First-principles data

With Boltzmann equation in PET-MAD, on a structure that the potential relaxed and DFT didn't, we obtain for K1 O4 Re1 (I4₁/a) (temperature: 300) a mean lattice thermal conductivity at 300 K by the Boltzmann equation in a learned potential of 0.97 W/(m K), a lattice thermal conductivity in its best direction at 300 K by the Boltzmann equation in a learned potential of 0.99 W/(m K), a lattice thermal conductivity in its worst direction at 300 K by the Boltzmann equation in a learned potential of 0.93 W/(m K), a ratio of the best direction's lattice thermal conductivity to the worst's at 300 K by the Boltzmann equation in a learned potential of 1.06, a mean lattice thermal conductivity with one isotope of each element at 300 K by the Boltzmann equation in a learned potential of 0.97 W/(m K) and a mean width of the phonons, as a share of their frequency, at 300 K by the Boltzmann equation in a learned potential of 6.3 %.
Calculations on Bi1 Rh1 Te1 (P2₁3) (temperature: 300, grain: 50) with Boltzmann equation in PET-MAD (on a structure that the potential relaxed and DFT didn't) yield a mean lattice thermal conductivity at 300 K by the Boltzmann equation in a learned potential of 10.20 W/(m K), a lattice thermal conductivity in its best direction at 300 K by the Boltzmann equation in a learned potential of 10.20 W/(m K), a lattice thermal conductivity in its worst direction at 300 K by the Boltzmann equation in a learned potential of 10.2 W/(m K), a ratio of the best direction's lattice thermal conductivity to the worst's at 300 K by the Boltzmann equation in a learned potential of 1.00, a mean lattice thermal conductivity with one isotope of each element at 300 K by the Boltzmann equation in a learned potential of 10.30 W/(m K) and a mean width of the phonons, as a share of their frequency, at 300 K by the Boltzmann equation in a learned potential of 0.4 %.
Calculations on CaB8O6 (P-3) (temperature: 300) with Boltzmann equation in PET-MAD, on a structure that the potential relaxed and DFT didn't yield a mean lattice thermal conductivity at 300 K by the Boltzmann equation in a learned potential of 5.58 W/(m K), a lattice thermal conductivity in its best direction at 300 K by the Boltzmann equation in a learned potential of 6.52 W/(m K), a lattice thermal conductivity in its worst direction at 300 K by the Boltzmann equation in a learned potential of 5.12 W/(m K), a ratio of the best direction's lattice thermal conductivity to the worst's at 300 K by the Boltzmann equation in a learned potential of 1.27, a mean lattice thermal conductivity with one isotope of each element at 300 K by the Boltzmann equation in a learned potential of 5.72 W/(m K) and a mean width of the phonons, as a share of their frequency, at 300 K by the Boltzmann equation in a learned potential of 2.6 %.
Calculations on Al5Sb2As3 (I-4m2) (temperature: 300) with Boltzmann equation in PET-MAD (on a structure that the potential relaxed and DFT didn't) yield a mean lattice thermal conductivity at 300 K by the Boltzmann equation in a learned potential of 31.70 W/(m K), a lattice thermal conductivity in its best direction at 300 K by the Boltzmann equation in a learned potential of 37.00 W/(m K), a lattice thermal conductivity in its worst direction at 300 K by the Boltzmann equation in a learned potential of 21.1 W/(m K), a ratio of the best direction's lattice thermal conductivity to the worst's at 300 K by the Boltzmann equation in a learned potential of 1.76, a mean lattice thermal conductivity with one isotope of each element at 300 K by the Boltzmann equation in a learned potential of 32.10 W/(m K) and a mean width of the phonons, as a share of their frequency, at 300 K by the Boltzmann equation in a learned potential of 0.3 %.
Calculations on As1 Co1 S1 (P2₁3) (temperature: 300) with Boltzmann equation in PET-OMat, on a structure that the potential relaxed and DFT didn't yield a mean lattice thermal conductivity at 300 K by the Boltzmann equation in a learned potential of 23.58 W/(m K), a lattice thermal conductivity in its best direction at 300 K by the Boltzmann equation in a learned potential of 23.58 W/(m K), a lattice thermal conductivity in its worst direction at 300 K by the Boltzmann equation in a learned potential of 23.58 W/(m K), a ratio of the best direction's lattice thermal conductivity to the worst's at 300 K by the Boltzmann equation in a learned potential of 1.00, a mean lattice thermal conductivity with one isotope of each element at 300 K by the Boltzmann equation in a learned potential of 23.65 W/(m K) and a mean width of the phonons, as a share of their frequency, at 300 K by the Boltzmann equation in a learned potential of 0.3 %.
With Boltzmann equation in PET-MAD, on a structure that the potential relaxed and DFT didn't, we obtain for Cl2 I4 Mg1 Zr2 (P3̄m1) (temperature: 300) a mean lattice thermal conductivity at 300 K by the Boltzmann equation in a learned potential of 6.47 W/(m K), a mean lattice thermal conductivity with one isotope of each element at 300 K by the Boltzmann equation in a learned potential of 6.52 W/(m K), a share of the heat-carrying phonons' scattering that is by four-phonon collisions at 300 K by the Boltzmann equation in a learned potential of 7 % and a free path beyond which half of the heat is carried at 300 K by the Boltzmann equation in a learned potential of 43.0 nm.
With Boltzmann equation in PET-MAD, on a structure that the potential relaxed and DFT didn't, we obtain for YZn2PN4 (I-42m) (temperature: 300) a mean lattice thermal conductivity at 300 K by the Boltzmann equation in a learned potential of 8.50 W/(m K), a lattice thermal conductivity in its best direction at 300 K by the Boltzmann equation in a learned potential of 9.71 W/(m K), a lattice thermal conductivity in its worst direction at 300 K by the Boltzmann equation in a learned potential of 6.06 W/(m K), a ratio of the best direction's lattice thermal conductivity to the worst's at 300 K by the Boltzmann equation in a learned potential of 1.60, a mean lattice thermal conductivity with one isotope of each element at 300 K by the Boltzmann equation in a learned potential of 8.62 W/(m K) and a mean width of the phonons, as a share of their frequency, at 300 K by the Boltzmann equation in a learned potential of 2.0 %.
Calculations on Li2 Mg1 O3 Pd1 (Pmmm) (temperature: 300) with Boltzmann equation in PET-MAD, on a structure that the potential relaxed and DFT didn't yield a mean lattice thermal conductivity at 300 K by the Boltzmann equation in a learned potential of 15.45 W/(m K), a lattice thermal conductivity in its best direction at 300 K by the Boltzmann equation in a learned potential of 27.85 W/(m K), a lattice thermal conductivity in its worst direction at 300 K by the Boltzmann equation in a learned potential of 8.28 W/(m K), a ratio of the best direction's lattice thermal conductivity to the worst's at 300 K by the Boltzmann equation in a learned potential of 3.36, a mean lattice thermal conductivity with one isotope of each element at 300 K by the Boltzmann equation in a learned potential of 16.02 W/(m K) and a mean width of the phonons, as a share of their frequency, at 300 K by the Boltzmann equation in a learned potential of 1.8 %.
With Boltzmann equation in PET-OMAD (on a structure that the potential relaxed and DFT didn't), we obtain for B4 Ba1 C4 Sr1 (I422) (temperature: 300) a mean lattice thermal conductivity at 300 K by the Boltzmann equation in a learned potential of 23.00 W/(m K), a lattice thermal conductivity in its best direction at 300 K by the Boltzmann equation in a learned potential of 30.50 W/(m K), a lattice thermal conductivity in its worst direction at 300 K by the Boltzmann equation in a learned potential of 8.00 W/(m K), a ratio of the best direction's lattice thermal conductivity to the worst's at 300 K by the Boltzmann equation in a learned potential of 3.81, a mean lattice thermal conductivity with one isotope of each element at 300 K by the Boltzmann equation in a learned potential of 25.40 W/(m K) and a mean width of the phonons, as a share of their frequency, at 300 K by the Boltzmann equation in a learned potential of 0.9 %.
With Boltzmann equation in PET-OMat, on a structure that the potential relaxed and DFT didn't, we obtain for CeMgAsN (P4/nmm) (temperature: 300) a mean lattice thermal conductivity at 300 K by the Boltzmann equation in a learned potential of 7.49 W/(m K), a lattice thermal conductivity in its best direction at 300 K by the Boltzmann equation in a learned potential of 10.06 W/(m K), a lattice thermal conductivity in its worst direction at 300 K by the Boltzmann equation in a learned potential of 2.35 W/(m K), a ratio of the best direction's lattice thermal conductivity to the worst's at 300 K by the Boltzmann equation in a learned potential of 4.28, a mean lattice thermal conductivity with one isotope of each element at 300 K by the Boltzmann equation in a learned potential of 7.59 W/(m K) and a mean width of the phonons, as a share of their frequency, at 300 K by the Boltzmann equation in a learned potential of 1.9 %.
With Boltzmann equation in PET-MAD (on a structure that the potential relaxed and DFT didn't), we obtain for F6 Li2 Ni1 (P3̄1m) (temperature: 300) a mean lattice thermal conductivity at 300 K by the Boltzmann equation in a learned potential of 3.10 W/(m K), a lattice thermal conductivity in its best direction at 300 K by the Boltzmann equation in a learned potential of 4.00 W/(m K), a lattice thermal conductivity in its worst direction at 300 K by the Boltzmann equation in a learned potential of 2.70 W/(m K), a ratio of the best direction's lattice thermal conductivity to the worst's at 300 K by the Boltzmann equation in a learned potential of 1.45, a mean lattice thermal conductivity with one isotope of each element at 300 K by the Boltzmann equation in a learned potential of 3.20 W/(m K) and a mean width of the phonons, as a share of their frequency, at 300 K by the Boltzmann equation in a learned potential of 5.2 %.
With Boltzmann equation in PET-MAD, on a structure that the potential relaxed and DFT didn't, we obtain for AlTaO4 (P2/c) (temperature: 300) a mean lattice thermal conductivity at 300 K by the Boltzmann equation in a learned potential of 11.32 W/(m K), a lattice thermal conductivity in its best direction at 300 K by the Boltzmann equation in a learned potential of 14.17 W/(m K), a lattice thermal conductivity in its worst direction at 300 K by the Boltzmann equation in a learned potential of 7.74 W/(m K), a ratio of the best direction's lattice thermal conductivity to the worst's at 300 K by the Boltzmann equation in a learned potential of 1.83, a mean lattice thermal conductivity with one isotope of each element at 300 K by the Boltzmann equation in a learned potential of 11.33 W/(m K) and a mean width of the phonons, as a share of their frequency, at 300 K by the Boltzmann equation in a learned potential of 1.3 %. Experiment gives AlTaO4 (C2/m) a thermal conductivity of 3.9 W/(m K) (polycrystal, 94.5% dense, 298 K, laser flash with DSC heat capacity).
Calculations on K1 Sb1 (P2₁2₁2₁) (temperature: 300) with Boltzmann equation in PET-MAD, on a structure that the potential relaxed and DFT didn't yield a mean lattice thermal conductivity at 300 K by the Boltzmann equation in a learned potential of 0.39 W/(m K), a lattice thermal conductivity in its best direction at 300 K by the Boltzmann equation in a learned potential of 0.54 W/(m K), a lattice thermal conductivity in its worst direction at 300 K by the Boltzmann equation in a learned potential of 0.24 W/(m K), a ratio of the best direction's lattice thermal conductivity to the worst's at 300 K by the Boltzmann equation in a learned potential of 2.23, a mean lattice thermal conductivity with one isotope of each element at 300 K by the Boltzmann equation in a learned potential of 0.39 W/(m K) and a mean width of the phonons, as a share of their frequency, at 300 K by the Boltzmann equation in a learned potential of 4.8 %.
Calculations on Cs1 N3 O1 P2 (Ima2) (temperature: 300) with Boltzmann equation in PET-MAD, on a structure that the potential relaxed and DFT didn't yield a mean lattice thermal conductivity at 300 K by the Boltzmann equation in a learned potential of 3.76 W/(m K), a mean lattice thermal conductivity with one isotope of each element at 300 K by the Boltzmann equation in a learned potential of 3.76 W/(m K), a mean width of the phonons, as a share of their frequency, at 300 K by the Boltzmann equation in a learned potential of 2.8 %, a share of the lattice thermal conductivity that is tunnelling between modes at 300 K by the Boltzmann equation in a learned potential of 12 %, a share of the heat-carrying phonons' scattering that is by four-phonon collisions at 300 K by the Boltzmann equation in a learned potential of 11 % and a free path beyond which half of the heat is carried at 300 K by the Boltzmann equation in a learned potential of 5.5 nm.
Calculations on Ga1 K1 O4 Sn1 (Pmmn) (temperature: 300) with Boltzmann equation in PET-MAD, on a structure that the potential relaxed and DFT didn't yield a mean lattice thermal conductivity at 300 K by the Boltzmann equation in a learned potential of 4.48 W/(m K), a lattice thermal conductivity in its best direction at 300 K by the Boltzmann equation in a learned potential of 6.28 W/(m K), a lattice thermal conductivity in its worst direction at 300 K by the Boltzmann equation in a learned potential of 1.94 W/(m K), a ratio of the best direction's lattice thermal conductivity to the worst's at 300 K by the Boltzmann equation in a learned potential of 3.24, a mean lattice thermal conductivity with one isotope of each element at 300 K by the Boltzmann equation in a learned potential of 4.52 W/(m K) and a mean width of the phonons, as a share of their frequency, at 300 K by the Boltzmann equation in a learned potential of 2.6 %.
With Boltzmann equation in PET-MAD, on a structure that the potential relaxed and DFT didn't, we obtain for Cs2 P2 Si1 (Ibam) (temperature: 300) a mean lattice thermal conductivity at 300 K by the Boltzmann equation in a learned potential of 1.88 W/(m K), a lattice thermal conductivity in its best direction at 300 K by the Boltzmann equation in a learned potential of 4.44 W/(m K), a lattice thermal conductivity in its worst direction at 300 K by the Boltzmann equation in a learned potential of 0.46 W/(m K), a ratio of the best direction's lattice thermal conductivity to the worst's at 300 K by the Boltzmann equation in a learned potential of 9.62, a mean lattice thermal conductivity with one isotope of each element at 300 K by the Boltzmann equation in a learned potential of 1.89 W/(m K) and a mean width of the phonons, as a share of their frequency, at 300 K by the Boltzmann equation in a learned potential of 2.6 %.
Calculations on O2 Zr1 (P4₂/nmc) (temperature: 300) with Boltzmann equation in PET-OMAD (on a structure that the potential relaxed and DFT didn't) yield a mean lattice thermal conductivity at 300 K by the Boltzmann equation in a learned potential of 5.50 W/(m K), a lattice thermal conductivity in its best direction at 300 K by the Boltzmann equation in a learned potential of 6.20 W/(m K), a lattice thermal conductivity in its worst direction at 300 K by the Boltzmann equation in a learned potential of 4.30 W/(m K), a ratio of the best direction's lattice thermal conductivity to the worst's at 300 K by the Boltzmann equation in a learned potential of 1.43, a mean lattice thermal conductivity with one isotope of each element at 300 K by the Boltzmann equation in a learned potential of 5.60 W/(m K) and a mean width of the phonons, as a share of their frequency, at 300 K by the Boltzmann equation in a learned potential of 4.9 %. Experiment gives O2 Zr1 (P42/nmc) a thermal conductivity of 2.5 W/(m K) (tetragonal, ceramic, 293 K, Y2O3-stabilised (Y-TZP)).
With Boltzmann equation in PET-MAD, on a structure that the potential relaxed and DFT didn't, we obtain for CdIn2GeN4 (I-42m) (temperature: 300) a mean lattice thermal conductivity at 300 K by the Boltzmann equation in a learned potential of 33.54 W/(m K), a lattice thermal conductivity in its best direction at 300 K by the Boltzmann equation in a learned potential of 34.63 W/(m K), a lattice thermal conductivity in its worst direction at 300 K by the Boltzmann equation in a learned potential of 31.36 W/(m K), a ratio of the best direction's lattice thermal conductivity to the worst's at 300 K by the Boltzmann equation in a learned potential of 1.10, a mean lattice thermal conductivity with one isotope of each element at 300 K by the Boltzmann equation in a learned potential of 35.49 W/(m K) and a mean width of the phonons, as a share of their frequency, at 300 K by the Boltzmann equation in a learned potential of 0.5 %.
Calculations on Au1 Be1 S3 Sc1 (P3m1) (temperature: 300) with Boltzmann equation in PET-MAD (on a structure that the potential relaxed and DFT didn't) yield a mean lattice thermal conductivity at 300 K by the Boltzmann equation in a learned potential of 12.80 W/(m K), a lattice thermal conductivity in its best direction at 300 K by the Boltzmann equation in a learned potential of 13.80 W/(m K), a lattice thermal conductivity in its worst direction at 300 K by the Boltzmann equation in a learned potential of 10.8 W/(m K), a ratio of the best direction's lattice thermal conductivity to the worst's at 300 K by the Boltzmann equation in a learned potential of 1.27, a mean lattice thermal conductivity with one isotope of each element at 300 K by the Boltzmann equation in a learned potential of 12.90 W/(m K) and a mean width of the phonons, as a share of their frequency, at 300 K by the Boltzmann equation in a learned potential of 1.7 %.
With Boltzmann equation in PET-MAD (on a structure that the potential relaxed and DFT didn't), we obtain for SrZrB2O6 (R-3) (temperature: 300) a mean lattice thermal conductivity at 300 K by the Boltzmann equation in a learned potential of 4.40 W/(m K), a lattice thermal conductivity in its best direction at 300 K by the Boltzmann equation in a learned potential of 4.50 W/(m K), a lattice thermal conductivity in its worst direction at 300 K by the Boltzmann equation in a learned potential of 4.30 W/(m K), a ratio of the best direction's lattice thermal conductivity to the worst's at 300 K by the Boltzmann equation in a learned potential of 1.07, a mean lattice thermal conductivity with one isotope of each element at 300 K by the Boltzmann equation in a learned potential of 4.50 W/(m K) and a mean width of the phonons, as a share of their frequency, at 300 K by the Boltzmann equation in a learned potential of 2.4 %.
Calculations on La1 Na1 O2 (I4₁/amd) (temperature: 300) with Boltzmann equation in PET-MAD, on a structure that the potential relaxed and DFT didn't yield a mean lattice thermal conductivity at 300 K by the Boltzmann equation in a learned potential of 4.71 W/(m K), a lattice thermal conductivity in its best direction at 300 K by the Boltzmann equation in a learned potential of 5.09 W/(m K), a lattice thermal conductivity in its worst direction at 300 K by the Boltzmann equation in a learned potential of 3.96 W/(m K), a ratio of the best direction's lattice thermal conductivity to the worst's at 300 K by the Boltzmann equation in a learned potential of 1.28, a mean lattice thermal conductivity with one isotope of each element at 300 K by the Boltzmann equation in a learned potential of 4.72 W/(m K) and a mean width of the phonons, as a share of their frequency, at 300 K by the Boltzmann equation in a learned potential of 3.8 %.
With Boltzmann equation in PET-MAD, on a structure that the potential relaxed and DFT didn't, we obtain for Au1 Cs1 Na2 O2 (Pnnm) (temperature: 300) a mean lattice thermal conductivity at 300 K by the Boltzmann equation in a learned potential of 1.64 W/(m K), a lattice thermal conductivity in its best direction at 300 K by the Boltzmann equation in a learned potential of 1.96 W/(m K), a lattice thermal conductivity in its worst direction at 300 K by the Boltzmann equation in a learned potential of 1.25 W/(m K), a ratio of the best direction's lattice thermal conductivity to the worst's at 300 K by the Boltzmann equation in a learned potential of 1.57, a mean lattice thermal conductivity with one isotope of each element at 300 K by the Boltzmann equation in a learned potential of 1.64 W/(m K) and a mean width of the phonons, as a share of their frequency, at 300 K by the Boltzmann equation in a learned potential of 3.9 %.
Calculations on olivine-type CaMgGeO₄ (temperature: 300) with Boltzmann equation in PET-MAD, on a structure that the potential relaxed and DFT didn't yield a mean lattice thermal conductivity at 300 K by the Boltzmann equation in a learned potential of 6.80 W/(m K), a lattice thermal conductivity in its best direction at 300 K by the Boltzmann equation in a learned potential of 7.86 W/(m K), a lattice thermal conductivity in its worst direction at 300 K by the Boltzmann equation in a learned potential of 5.39 W/(m K), a ratio of the best direction's lattice thermal conductivity to the worst's at 300 K by the Boltzmann equation in a learned potential of 1.46, a mean lattice thermal conductivity with one isotope of each element at 300 K by the Boltzmann equation in a learned potential of 6.90 W/(m K) and a mean width of the phonons, as a share of their frequency, at 300 K by the Boltzmann equation in a learned potential of 1.6 %.
With Boltzmann equation in PET-MAD, on a structure that the potential relaxed and DFT didn't, we obtain for O4 Sc1 V1 (I4₁/amd) (temperature: 300) a mean lattice thermal conductivity at 300 K by the Boltzmann equation in a learned potential of 3.94 W/(m K), a lattice thermal conductivity in its best direction at 300 K by the Boltzmann equation in a learned potential of 4.51 W/(m K), a lattice thermal conductivity in its worst direction at 300 K by the Boltzmann equation in a learned potential of 3.65 W/(m K), a ratio of the best direction's lattice thermal conductivity to the worst's at 300 K by the Boltzmann equation in a learned potential of 1.24, a mean lattice thermal conductivity with one isotope of each element at 300 K by the Boltzmann equation in a learned potential of 3.94 W/(m K) and a mean width of the phonons, as a share of their frequency, at 300 K by the Boltzmann equation in a learned potential of 3.8 %.